Crystal, Space group, experiment, Method, Result
PbFeO(BO3), Pnma, "a = 6.984, b = 5.974, c = 8.345 Å (diffraction, on the paper's own axes)", r2SCAN+D3, lattice constant a 6.924 angstrom; cell length b 5.954 angstrom; unit-cell parameter c 8.426 angstrom
orthorhombic CsPbBr3, Pnma, "a = 5.874 Å (perovskite, on the paper's own axes)", B3LYP, lattice constant a 8.621 angstrom; cell length b 11.997 angstrom; unit-cell parameter c 8.382 angstrom
pyrite-type NiSe2, -, a = 5.96 Å (pyrite), vdW-DF3-opt2, lattice constant a 5.898 angstrom
CsCl-type HfRu, -, a = 3.225 Å (diffraction), DFT (PBEsol), lattice constant a 3.206 angstrom
Ca10Ge16B6O51, Pba2, -, r2SCANh, lattice constant a 15.085 angstrom; cell length b 26.324 angstrom; unit-cell parameter c 4.709 angstrom
RbCaF3, Pm-3m, a = 4.452 Å, vdW-DF2, lattice constant a 4.525 angstrom
fluorite-type LaH2, Fm-3m, a = 5.667 Å (diffraction), r2SCAN+D4, lattice constant a 5.636 angstrom
BaSn2S5, Pccn, "a = 6.674, b = 10.607, c = 11.394 Å (293 K, diffraction, on the paper's own axes)", DFT-LDA, lattice constant a 6.601 angstrom; cell length b 10.532 angstrom; unit-cell parameter c 10.995 angstrom
LaRh, Cmcm, -, HSE06+D3, lattice constant a 3.893 angstrom; cell length b 10.904 angstrom; unit-cell parameter c 4.130 angstrom
HoPt3, Pm-3m, a = 4.058 Å (ordered Cu3Au type), r2SCAN+rVV10, lattice constant a 4.058 angstrom
cubic SrF2, Fm-3m, a = 5.78 Å, vdW-DF3-opt2, lattice constant a 5.787 angstrom
Sr2YTaO6, P21/c, -, B3LYP, lattice constant a 5.842 angstrom; cell length b 5.930 angstrom; unit-cell parameter c 10.140 angstrom; crystallographic angle β 125.01 deg